formula	functional	volume per atom [Å^3/atom]	lab value
anti-Ruddlesden-Popper Ba$_{4}$Sb$_{2}$O	r²SCAN	36.5	volume 33.55 Å³/atom (diffraction)